First-principles data

We ran BEEF-vdW on ZrMoSe3Te in P3m1 (+3% shear strain between [1-100] and [0001]) and found that its DOS within ~0.2 eV of E_F is 0.337 states/eV per atom, its E(ε) − E(0) is 0.255 meV per atom and its τ is 0.106 GPa.
When WNbMo3 in R3m is calculated with DFT-HSE06, the DOS within ~0.2 eV of E_F is 0.388 states/eV per atom.
When Sr₂RuRhSi₂ in P4̄m2 is calculated with DFT (LDA), the DOS within ~0.2 eV of E_F is 0.573 states/eV per atom.
When Zr2CO in R-3m (-0.5% uniaxial strain along [0001]) is calculated with DFT-r2SCAN, the DOS within ~0.2 eV of E_F is 0.279 states/eV per atom, the average Fermi velocity is 6.884 10⁵ m/s, the intraband plasma frequency ω_p (isotropic average) is 5.845 eV, the basal-plane Drude plasma energy ħω_p is 6.699 eV, the Drude plasma energy ħω_p along the c axis is 3.570 eV and the mean ρ_0 × λ over crystal directions is 12.41 10⁻¹⁶ Ω m².
We ran DFT-HSE06 on In2SnSTe2 in P3m1 (on the lattice of In2GeSTe2) and found that its DOS within ~0.2 eV of E_F is 0.248 states/eV per atom.
When PdNi₂Ga in P4/mmm (+1.6% (110) biaxial strain, out-of-plane dimension fixed) is calculated with MS-PBEl, the DOS within ~0.2 eV of E_F is 0.520 states/eV per atom, the average Fermi velocity is 3.172 10⁵ m/s, the spin polarization ratio near the Fermi energy is -59.79 %, the highest spin magnetic moment among all atomic sites is 0.516 Bohr magnetons, the E(ε) − E(0) is 7.379 meV per atom and the mean in-plane normal stress in the tension-positive convention is 6.152 GPa.
When Ti₃Cu₄ in I4/mmm is calculated with DFT-PBEsol, the DOS within ~0.2 eV of E_F is 0.536 states/eV per atom, the spin polarization ratio near the Fermi energy is 3.19 % and the highest spin magnetic moment among all atomic sites is 0.251 Bohr magnetons. Experimentally, Ti3Cu4 (I4/mmm) has an ordered moment of 0.17 μB (single crystal, for Ti, 5 K, single-crystal neutron diffraction).
We ran rVV10 on TiNbS3Se in Cm and found that its DOS within ~0.2 eV of E_F is 0.491 states/eV per atom.
We ran DFT-HSE06 on W₃VC₂N₂ in R3̄m and found that its DOS within ~0.2 eV of E_F is 0.483 states/eV per atom.
When Sc₄Cu₃ in R3̄m is calculated with BEEF-vdW, the DOS within ~0.2 eV of E_F is 1.036 states/eV per atom.
When Sn₄PbGeSi₂ in Cm is calculated with DFT-r2SCAN, the DOS within ~0.2 eV of E_F is 0.079 states/eV per atom.
We ran optB88-vdW on Hf₃SnH in Pm3̄m and found that its DOS within ~0.2 eV of E_F is 0.891 states/eV per atom.
We ran DFT (LDA) on Ti₄ZrN₄ in I4/m and found that its DOS within ~0.2 eV of E_F is 0.485 states/eV per atom.
When Hf₂GaC in R3m is calculated with DFT (LDA), the DOS within ~0.2 eV of E_F is 0.285 states/eV per atom and the average Fermi velocity is 5.723 10⁵ m/s.
We ran DFT (LDA) on HfAuCuAl in F-43m and found that its DOS within ~0.2 eV of E_F is 0.317 states/eV per atom and its average Fermi velocity is 7.156 10⁵ m/s.
We ran DFT-PBEsol on Sn2PbSi in P-6m2 (on the lattice of Sn2GeSi) and found that its DOS within ~0.2 eV of E_F is 0.225 states/eV per atom.